DFT results

Calculations on the (010) surface of In2PAs (space group Cm) (8.5 Å film) with HSE12 yield a calculated electronic band gap of 1.9 eV.
With r²SCAN+rVV10, we obtain for rock-salt tin arsenide (110) (space group Fm-3m, No. 225) (8.1-Å-thick slab) a calculated electronic band gap of 0.0 eV.
With HSE06, we obtain for a (10-11) surface slab of intermetallic Mn3Sn2 (roughly 9 angstroms thick) (remark: not the ground state) a calculated electronic band gap of 0.0 eV.
Calculations on SbVO4 (001) (space group P2_1/c, No. 14) (10.3-Å-thick slab) with HSE06 (remark: not the ground state; doubtful) yield a calculated electronic band gap of 1.0 eV.
Calculations on a (11-20) slab of VWTaC3 (vanadium tungsten tantalum carbide) (space group P3m1, No. 156) (7.6-Å-thick slab) with HSE06 yield a calculated electronic band gap of 0.0 eV.
With TM, we obtain for MnCrAl2B2 (manganese chromium aluminum boride) (space group C2/m, No. 12) a calculated electronic band gap of 0.0 eV.
Calculations on a (110) slab of MgRuCoGe (magnesium ruthenium cobalt germanide) (space group F-43m, No. 216) (10.4-Å-thick slab) with r²SCAN yield a calculated electronic band gap of 0.0 eV.
Calculations on intermetallic Cr3Al4 (space group I4/mmm, No. 139) with PBEsol yield a calculated electronic band gap of 0.0 eV.
With LDA, we obtain for Cd3TeSe2 (space group C2, No. 5) a calculated electronic band gap of 0.0 eV.
Calculations on intermetallic IrNi5Zn4 (101) (space group P4/mmm, No. 123) (7.8-Å-thick slab) with r²SCAN yield a calculated electronic band gap of 0.0 eV.
Calculations on a (100) film of BaNi2Si (about 10 Å thick, with Sr for the outermost Ba) with r²SCAN yield a calculated electronic band gap of 0.0 eV.
As measured, bulk AgGaS2 (I-42d) has a band gap of 2.73 eV. Calculations on a (100) slab of AgGaS2 (silver gallium sulfide) (space group Pmn2_1, No. 31) (3.9-Å-thick slab) with HSE06 yield a calculated electronic band gap of 3.1 eV.